{"compound": "orthorhombic W₂Si₃Ge(010)", "space_group": "Amm2", "system": "thickness t = 6.9 Å", "method": "DFT-PBE", "remark": "doubtful", "DOS near E_F (about ±0.2 eV) [states/eV per atom]": 0.647}
{"compound": "zinc-blende ZnSe", "space_group": "F-43m", "method": "DFT-PBEsol", "remark": "doubtful", "total (electronic + ionic) dielectric constant": 10, "measured": "static permittivity 9.2 (300 K)"}
{"compound": "Co2NiRuSi8", "space_group": "Pmm2", "method": "GFN1-xTB (tight binding)", "volume per atom [Å3/atom]": 15}
{"compound": "CaLaAlO4", "space_group": "I4mm", "system": "neutral Ca vacancy, 35-atom cell", "method": "PBE+D3", "largest single-site spin moment (m_max) [Bohr magnetons]": 0.198}
{"compound": "cubic strontium hydride (SrH₂)", "space_group": "Fm3̄m", "method": "PBE+D3(BJ)", "highest zone-center phonon frequency of the computed cell [1/cm]": 1021}
{"compound": "wurtzite aluminum arsenide(101̄0)", "space_group": "P6₃mc", "system": "thickness t = 7.0 Å", "method": "PBE+D3(BJ)", "remark": "doubtful: it includes the strain energy of another functional's geometry", "surface energy γ [J m⁻²]": 0.8}
{"compound": "orthorhombic SiGe", "space_group": "Pmma", "system": "neutral Ge-on-Si antisite defect (Ge_Si), 32-atom host supercell, Ge-rich regime", "method": "revPBE", "remark": "doubtful: it includes the strain energy of another functional's geometry", "formation energy [eV]": 0.1}
{"compound": "hexagonal gallium selenide (GaSe)", "space_group": "P6₃/mmc", "method": "DFT-PBE", "volume per atom [Å3/atom]": 22, "measured": "GaSe (P-6m2): volume 24.14 Å³/atom (diffraction)"}
{"compound": "Cd3AuP6", "space_group": "P-1", "method": "PBE+D3", "remark": "doubtful: it includes the strain energy of another functional's geometry", "formation energy referenced to the C2/m phases of Au₂P₃ and Cd₂P₃ [meV atom⁻¹]": -43.92}
{"compound": "tetragonal sodium carbide (NaC)", "space_group": "I4₁/acd", "system": "(110) surface plane, thickness t = 7.2 Å", "method": "HSE06@PBE", "calculated bandgap [eV]": 4.6}
{"compound": "tetragonal Zn₂Mg₃O₅", "space_group": "I4/mmm", "method": "MACE-MPA-0 (machine-learned potential)", "E_f [eV per atom]": -2.3}
{"compound": "C11b tungsten disilicide", "system": "neutral Si-on-W antisite defect (Si_W), calculated in a cell of 27 atoms", "method": "DFT-PBEsol", "DOS near E_F (about ±0.4 eV) [states/eV per atom]": 0.229}
{"compound": "triclinic Ga₃In₂Sb₅", "space_group": "P1", "system": "neutral Sb-site vacancy (V_Sb) (site 2 of 5), calculated in a cell of 30 atoms", "method": "r2SCAN+D3(BJ)-ATM", "calculated HOMO-LUMO gap [eV]": 0.000}
{"compound": "VMoGe4", "space_group": "P21/m", "method": "DFT-PBE", "volume per atom [Å3/atom]": 16}
{"compound": "rhombohedral Pb₂CGe(112̄0)", "space_group": "R3m", "system": "thickness t = 6.1 Å", "method": "DFT-PBEsol", "remark": "doubtful: the cells may differ in a second way, such as a distortion that only some of them made, so their differences needn't come from the stated change", "surface energy γ [J m⁻²]": -0.1}
{"compound": "tetragonal lithium hexafluoroplatinate(IV) (Li₂PtF₆)", "space_group": "P4₂/mnm", "method": "DFT-PBEsol", "calculated minimum direct energy gap [eV]": 2.450}